DFT results

lithium niobate-type magnesium metatitanate by SCAN (remark: doubtful) -> mean electron effective mass 1.85 electron masses
TeS2 (tellurium disulfide) [C2, monoclinic], shear strain of +2.25% between the [001] and [010] directions by HSE06+D3 -> calculated band gap 2.14 eV
LiPbN [P63mc] by vdW-DF-cx -> calculated band gap 0.74 eV
Cu2SnSiS4 [I-42m], on the lattice of Cu2CoSiS4 by r²SCAN -> mean distance to the nearest neighbour 2.180 Å, mean distance from the Sn site to its 4 nearest neighbours 2.605 Å
Ta2Nb7 [C2/m], +2% biaxial strain in the (100) plane by r²SCAN -> volume 18.2 Å³ per atom
SrBi2O6 [P-31m], +4.5% biaxial strain in the (10-10) plane, other dimensions held by DD-RSH-CAM+SOC -> calculated smallest direct gap 3.936 eV
ZnAlCl4 [P-1] by rVV10 -> formation energy -1.48 eV per atom
TiZrSe4 [P2/m, monoclinic], -1% [010] uniaxial strain by HSE06+D3(BJ) -> volume 21.9 Å³ per atom [experimental value: unstrained TiZrSe4 (P2/m): volume = 23.13 Å³/atom (diffraction)]
ThOHF [R-3m] by SevenNet-0+D3(BJ) (machine-learned potential) -> volume 13.3 Å³ per atom
Hg2CdS3 [Cc, monoclinic] by HSE -> calculated smallest direct gap 0.924 eV, hole mass (harmonic mean over directions) 0.217 m_e
SnRh [P213, cubic] by HSE -> density of states within about 0.2 eV of the Fermi level 0.185 states/eV per atom
wurtzite BP [P63mc] by r²SCAN -> calculated band gap 1.21 eV [experimental value: BP (zinc blende, F-43m): band gap = 2.0 eV]
half-Heusler NbIrGe [F-43m] by HSE -> lowest optical phonon at the zone centre (negative if imaginary) 206.9 cm⁻¹
Zn3Hg4CdS8 [P3m1, trigonal] by HSE12s -> calculated smallest direct gap 1.110 eV
GaAl3P2Sb2 [P-4m2], +2% uniaxial strain along [001] by GGA-PBEsol (remark: without LO-TO splitting) -> highest zone-center phonon frequency 399 cm⁻¹
wolframite-type gallium orthoniobate by GGA-PBEsol -> mean electron effective mass 1.05 electron masses